DFT results

crystal & space group & case & theory & remark & result & measured \\
\hline
delafossite copper aluminum oxide & #166 & sulfur-on-oxygen substitution (S$_{\mathrm{O}}$), substitution level 1/14 & r2SCANh & - & theoretical widest gap near the Fermi level 3.042 eV; theoretical gap between filled and empty levels 3.042 eV & - \\
perovskite strontium germanate & - & tantalum-on-strontium substitution (Ta$_{\mathrm{Sr}}$), substitution level 1/8 & DFT-HSE06 & doubtful: the cell isn't fully relaxed & theoretical widest gap near the Fermi level 1.369 eV; theoretical gap between filled and empty levels 0.000 eV & undoped SrGeO3 (cubic perovskite, Pm-3m): band gap 2.7 eV \\
Ga1 Na1 Te2 & #122 & substitutional Bi impurity at the Te site, 1 in 16 & DD-RSH-CAM & doubtful & theoretical widest gap near the Fermi level 1.298 eV & - \\
H$_{2}$HgNCl & #51 & neutral nitrogen-site vacancy (V$_{\mathrm{N}}$), 40 atoms per supercell & HSE06+D3(BJ) & - & theoretical widest gap near the Fermi level 1.558 eV; theoretical gap between filled and empty levels 0.894 eV; net spin moment of the cell 1 μB; largest spin moment on one atom 0.162 μB & - \\
In$_{6}$AlPAs$_{6}$ & #44 & sulfur-on-arsenic substitution (S$_{\mathrm{As}}$) (site 3 of 3), substitution level 1/12 & DFT-HSE06 & - & theoretical widest gap near the Fermi level 0.504 eV; theoretical gap between filled and empty levels 0.000 eV & - \\
Sr$_{2}$MnTe$_{2}$F$_{2}$ & #115 & neutral strontium-on-manganese antisite defect (Sr$_{\mathrm{Mn}}$), 28 atoms per supercell & DFT-HSE06 & - & theoretical widest gap near the Fermi level 2.614 eV; theoretical gap between filled and empty levels 2.614 eV; net spin moment of the cell 5 μB; largest spin moment on one atom 4.551 μB & - \\
K$_{2}$SrZn$_{2}$S$_{4}$ & #12 & - & DFT-HSE06 & - & theoretical widest gap near the Fermi level 3.188 eV; theoretical gap between filled and empty levels 3.188 eV & - \\
Sn$_{3}$GeO$_{8}$ & #8 & - & DFT-r2SCAN & - & theoretical widest gap near the Fermi level 2.676 eV; theoretical gap between filled and empty levels 2.676 eV & - \\